## triclinic WMoTeSe3 (P1), +2% uniaxial strain along [001], other dimensions held
rVV10 results
remark: doubtful: it relaxed to a cell whose proportions differ from the given one's by over 8%
calculated direct gap Eg,dir: 0.990 eV

## GaAlN2 (R-3m), at 12 GPa
DFT (PBEsol) results
calculated direct gap Eg,dir: 3.202 eV

## CdCl2 (Fm-3m)
GW (G0W0@PBE) results
calculated direct gap Eg,dir: 3.933 eV
measured: CdCl2 (R-3m): band gap 6.4 eV (single crystal, near-normal-incidence reflectance)

## tetragonal MgZnTe2 (P-4m2), +2.4% biaxial strain in the (110) plane
SCAN results
calculated direct gap Eg,dir: 1.707 eV

## Cd2SeTe (P3m1)
DFT (r2SCAN) results
calculated direct gap Eg,dir: 0.702 eV

## tetragonal LiYHf2O6 (P4/mmm)
HSE06@PBE results
calculated direct gap Eg,dir: 4.809 eV

## orthorhombic WMo3Se2Te6 (Imm2)
hybrid DFT (HSE06) results
calculated direct gap Eg,dir: 1.060 eV

## monoclinic Mo4S3Te5 (Cm)
HSE06@PBE results
calculated direct gap Eg,dir: 0.673 eV

## rhombohedral Al2InGaO6 (R3), at 6 GPa
HSE06@PBE results
calculated direct gap Eg,dir: 5.340 eV

## Pb3ICl5, two-dimensional structure
DFT (r2SCAN) results
calculated direct gap Eg,dir: 3.349 eV

## BiF5 (I4/m)
HSE06@PBE results
calculated direct gap Eg,dir: 4.181 eV

## tetragonal InAlP2 (P-4m2), -1.5% biaxial strain in the (001) plane, other dimensions held
GW (G0W0@PBE) results
remark: doubtful: the step to a band edge, which was taken from another method's bands, may not hold here
calculated direct gap Eg,dir: 2.384 eV
measured: In0.5Al0.5P (zincblende random alloy, F-43m): smallest direct gap 2.6 eV (film, low-temperature optical absorption)